Calculated properties

According to optB88-vdW, HfZr5N6 (P-6m2) has a mean density of states in a window of roughly ±0.4 eV centred on E$_{F}$ of 0.266 states/eV per atom.
According to MACE-MPA-0 (machine-learned potential), FeB-type CuY (Pnma) has a volume of 22 Å^3/atom.
At the DFT-LDA level, SnO (Fm-3m) shows a volume of 16 Å^3/atom. Experimentally, SnO (P4/nmm) has a volume of 17.46 Å³/atom (diffraction).
At the GGA-PBE level, Al$_{2}$BiLaO$_{6}$ (R32) shows an effective mass of electrons of 0.33 m_e.
According to GGA-PBE, In4Ga2SbAs5 (C2) (remark: doubtful: it includes the strain energy of another functional's geometry) has a formation enthalpy of -0.2 eV per atom.
At the PBE+U level, CrZnMgO$_{4}$ (P4$_{3}$22) shows a formation enthalpy of -2.2 eV per atom.
At the GGA-PBEsol level, TaTi$_{2}$HfO$_{8}$ (Pm) (using the HfTi$_{2}$VO$_{8}$ cell parameters) shows a mean density of states in a window of roughly ±0.4 eV centred on E$_{F}$ of 0.415 states/eV per atom, a spin polarisation near the Fermi level of 30.76 % and a largest local magnetic moment (spin contribution) of 0.239 μB.
At the PET-MAD-S 1.6 (machine-learned potential) level, SrZrSb2 (R-3m) shows a Hill shear modulus of 30.67 GPa, a Young's modulus E in the Hill approximation of 77.07 GPa, a second-order elastic constant C$_{11}$ of 93.79 GPa, a second-order elastic constant C$_{12}$ of 23.12 GPa, a second-order elastic constant C$_{13}$ of 40.25 GPa and a second-order elastic constant C$_{33}$ of 79.81 GPa.
According to GGA-PBEsol, CoTe$_{2}$ (cobalt ditelluride) (Pa$\bar{3}$) (remark: doubtful) has a formation enthalpy of -0.2 eV per atom. As measured, CoTe2 (Pnnm) has a formation enthalpy of -19.5 kcal/mol (measured at 603-723 K, corrected to 298 K with estimated heat capacity change, emf cell).
At the PET-OMat-S (machine-learned potential) level, Pt$_{2}$NiRu (P4/mmm) shows a lowest q = 0 optical phonon frequency ν$_{opt}$ (minus sign if imaginary) of 98.34 cm⁻¹.
At the GGA-PBE level, NbTa$_{3}$O$_{10}$ (Pm) (shear strain of +1.5% between the [100] and [010] directions) shows an orientationally averaged effective hole mass (harmonic average) of 2.140 m_e, an energy difference ΔE with respect to the unstrained lattice of 0.578 meV/atom and a shear stress component of 0.871 GPa.
According to GGA-PBE, OsMnTi$_{2}$ (Fm$\bar{3}$m) (at 1.5 GPa) has an a-axis lattice constant of 6.077 Å, a ρ of 10.09 g/cc, an average nearest-neighbour interatomic distance of 2.631 Å, a shortest center-to-vertex distance in the Mn coordination polyhedron of 2.631 Å, a distance from manganese to the furthest atom in its first coordination sphere of 2.631 Å and a volume strain ε$_{V}$ of -0.714 %.
According to EAM (force field), Al$_{5}$Ag$_{2}$Ni (Pmm2) (ε$_{biax}$ = -2.4% in the (001) plane) (remark: doubtful: it relaxed to a cell whose proportions differ from the given one's by over 8%) has an energy difference ΔE with respect to the unstrained lattice of 8.507 meV/atom and a half-trace of the in-plane stress tensor (compression negative) of -3.112 GPa.
According to GGA-PBEsol, AlGa$_{2}$LuS$_{6}$ (R3) (ε$_{biax}$ = +4.5% in the (0001) plane) (remark: doubtful) has an energy difference ΔE with respect to the unstrained lattice of 37.66 meV/atom.
According to GFN1-xTB (tight binding), β-Si3N4 (P63/m) (-0.5% biaxial strain in the (0001) plane) has a volume of 11 Å^3/atom. As measured, unstrained Si3N4 (P63/m) has a volume of 10.40 Å³/atom (295 K, diffraction).
According to TPSS, Ge$_{2}$BiSb$_{3}$S$_{8}$ (R3m) (remark: doubtful: it includes the strain energy of another functional's geometry) has a formation enthalpy of -0.2 eV per atom.
According to rev-vdW-DF2, Mo$_{3}$WTe$_{8}$ (Imm2) (ε$_{biax}$ = -1% in the (010) plane) has an orientationally averaged effective hole mass (harmonic average) of 0.663 m_e and a half-trace of the in-plane stress tensor (compression negative) of -1.560 GPa.
At the PET-OMAD-S (machine-learned potential) level, ZnPtGe$_{2}$ (P$\bar{3}$m1) shows a formation enthalpy of -0.2 eV per atom.
At the GGA-PBEsol level, W2GeSiO8 (P3m1) shows a mean density of states in a window of roughly ±0.4 eV centred on E$_{F}$ of 0.258 states/eV per atom.
At the PBEsol+D3 level, InGaAlAs3 (Cm) (+1% uniaxial strain along [001], other dimensions held) shows a calculated lowest direct band-gap energy E$_{dir}$ of 0.587 eV.
At the GGA-PBEsol level, In$_{5}$N$_{2}$P$_{3}$ (Imm2) (-0.75% [100] uniaxial strain) shows a calculated E$_{g}$ of 0.0 eV.
At the HSE level, TaLaSn$_{2}$O$_{6}$ (Pmm2) shows a calculated E$_{g}$ of 1.9 eV.
At the GGA-PBE level, Nb3AlN4 (P-6m2) shows a ρ of 7.142 g/cc, an average nearest-neighbour interatomic distance of 2.190 Å, an a-axis lattice constant of 2.943 Å, a lattice constant c of 11.22 Å and an avg. NN distance at the Al site (6 neighbors) of 2.128 Å.
According to DFT-LDA, MnV$_{2}$O$_{6}$ (manganese(II) metavanadate) (C2/m) (using the CoV$_{2}$O$_{6}$ cell parameters) has a net magnetization of 0.6 μ_B/atom.
According to DFT-LDA, AlIn$_{2}$ScO$_{6}$ (Cm) (ε$_{biax}$ = -1% in the (010) plane) has an a-axis lattice constant of 11.36 Å, a b of 3.130 Å, a lattice constant c of 6.547 Å, a ρ of 5.863 g/cc, an average nearest-neighbour interatomic distance of 1.952 Å and a shortest center-to-vertex distance in the Sc coordination polyhedron of 1.910 Å.
According to GGA-PBEsol, LiZnP (lithium zinc phosphide) (F$\bar{4}$3m) (ε$_{biax}$ = +2% in the (001) plane, all other strains zero) has a lowest q = 0 optical phonon frequency ν$_{opt}$ (minus sign if imaginary) of 216.8 cm⁻¹, a direction-averaged optical dielectric constant of 10.24 and a directionally averaged long-wavelength refractive index of 3.200.
According to GGA-PBE, Pd2Ge (P63/mmc) (at 6 GPa) has a volume of 15 Å^3/atom.
At the GGA-PBEsol level, NbTiSiGe (Pmm2) shows a ρ of 6.500 g/cc, an average nearest-neighbour interatomic distance of 2.598 Å, an a-axis lattice constant of 3.578 Å, a b of 3.766 Å, a lattice constant c of 4.579 Å and an avg. NN distance at the Nb site (12 neighbors) of 2.822 Å.
At the GGA-PBE level, AlV (P4/mmm) (using the TiAl cell parameters) shows a lowest q = 0 optical phonon frequency ν$_{opt}$ (minus sign if imaginary) of 215.4 cm⁻¹.
At the GGA-PBEsol level, GeTeO$_{4}$ (Cmmm) shows an incompressibility of 186 GPa.
According to r2SCAN+rVV10, ZnPbSe$_{2}$ (P$\bar{6}$m2) has an a-axis lattice constant of 4.022 Å, a lattice constant c of 17.53 Å, a ρ of 5.822 g/cc and an average nearest-neighbour interatomic distance of 2.578 Å.
According to SevenNet-0 (machine-learned potential), ZrHfSnPbO$_{6}$ (F$\bar{4}$3m) has a volume of 15 Å^3/atom.